Computed values

Hf₂NiAl₃ (R-3m, No. 166); DFT-LDA (remark: without LO-TO splitting); highest optical phonon frequency at Γ: 498 cm^-1
Sc2YGaN4 (R3m); GGA-PBEsol; Debye temperature from elastic wave velocities: 633.0 K
ReFeB2 (Amm2); MS-B86bl; net magnetic moment μ: 0.5 μ_B/atom
low-temperature orthorhombic NaCN (Pmmn); GGA-PBEsol; volume per atom: 16 A^3/atom
ZrSn2S4Se2 (P3m1), +3% uniaxial strain along [11-20]; rVV10; calculated band gap E_g: 0.5 eV
Sr2PtZnN (P4/mmm), on the lattice of Sr2NiZnN; GGA-PBEsol (remark: doubtful); electronic density of states near the Fermi level (within about 0.2 eV): 0.595 states/eV per atom
SiC₂N₄ (Pn-3m, No. 224), at 3 GPa; r²SCAN+D4; lowest zone-center optical phonon frequency (negative if imaginary): -150.0 cm^-1; mean electronic dielectric constant ε_∞: 2.483; n_∞ (orientational average): 1.576; signed birefringence (n_ε − n_ω): 0.000
Nb₂W₃C₂N₃ (P-6m2, No. 187); SCAN; volume per atom: 11 A^3/atom
SrHfP2 (R-3m); r²SCAN; electronic density of states near the Fermi level (within about 0.2 eV): 0.100 states/eV per atom; direction-averaged Drude plasma frequency: 1.706 eV; Drude plasma frequency for light polarized in the basal plane: 1.813 eV; intraband plasma energy for polarisation parallel to the c axis: 1.469 eV; direction-averaged ρλ: 90.01 10⁻¹⁶ Ω m²; basal-plane ρλ: 83.01 10⁻¹⁶ Ω m²
AlSiCN (P3m1), +1.5% biaxial strain in the (11-20) plane; r²SCAN; lowest zone-center optical phonon frequency (negative if imaginary): 255.4 cm^-1; orientation-averaged phonon thermal conductivity at 300 K: 249.4 W m⁻¹ K⁻¹; basal-plane (⊥ c) lattice thermal conductivity at T = 300 K: 279.7 W m⁻¹ K⁻¹; lattice thermal conductivity in the c direction at 300 K: 188.8 W m⁻¹ K⁻¹; mean phonon thermal conductivity κ_ph at 300 K, excluding phonon-isotope scattering: 256.7 W m⁻¹ K⁻¹
PbBe₄SSe₄ (I-4m2, No. 119); r²SCAN; orientationally averaged effective hole mass (harmonic average): 0.473 m₀
NbVCu₈ (Cmmm, No. 65); r²SCAN; volume per atom: 12 A^3/atom
In₆P₅Sb (C222, No. 21); GGA-PBEsol; calculated band gap E_g: 0.2 eV [experiment: In6P5Sb (alloy, F-43m): band gap = 1.03 eV (film, 10 K, fit to optical absorption spectrum)]
NaLi₂YP₂ (P-3m1, No. 164), on the lattice of NaLi2AcP2; r²SCAN (remark: without LO-TO splitting); highest optical phonon frequency at Γ: 366 cm^-1
In₃N₂P (P3m1, No. 156), +3% uniaxial strain along [11-20]; HSE; volume per atom: 19 A^3/atom
ordered Hf₀.₇₅Ti₀.₂₅O₂ (P-43m, No. 215); DD-r²SCANH; calculated minimum direct band gap: 5.660 eV
Cd₂SnGeP₄ (I-4, No. 82); revTPSS (remark: doubtful: it includes the strain energy of another functional's geometry); formation energy: 0.0 eV atom⁻¹
WO₂ (Fm-3m, No. 225), -0.5% biaxial strain in the (001) plane; MS2; electronic density of states near the Fermi level (within about 0.2 eV): 1.466 states/eV per atom; ⟨v_F⟩: 1.953 10⁵ m/s
RbNa₂H₃ (Immm, No. 71), +1.5% uniaxial strain along [001]; DFT-LDA; lowest zone-center optical phonon frequency (negative if imaginary): 79.86 cm^-1
Ni7Au (Fm-3m); HSE (remark: doubtful: the cells may be in different spin or electronic states, so their differences needn't come from the stated change); formation energy: -0.1 eV atom⁻¹
GaGe₂SbSe₅ (P3m1, No. 156); optPBE-vdW; volume per atom: 26 A^3/atom
NaTlIn₂Cl₄ (P2/m, No. 10); SevenNet-0 (machine-learned potential); bulk elastic modulus: 22 GPa
Pt2ZrS4Te2 (P3m1); rVV10; elastic modulus C33: 39.47 GPa; elastic modulus C44: 18.79 GPa; Poisson's ratio (Voigt–Reuss–Hill average): 0.244
PtAl (P3m1); HSE (remark: doubtful: it includes the strain energy of another functional's geometry); formation energy: -0.7 eV atom⁻¹ [experiment: PtAl (P213): formation enthalpy = -47.95 kcal/mol (298 K)]